Task: estimate the AM05 result for half-Heusler ErPdSb (remark: 4f levels left out).
Answer: calculated band gap E$_g$ 0.24 eV
As measured, it has a band gap of 0.28 eV (polycrystal, Arrhenius slope of high-temperature resistivity).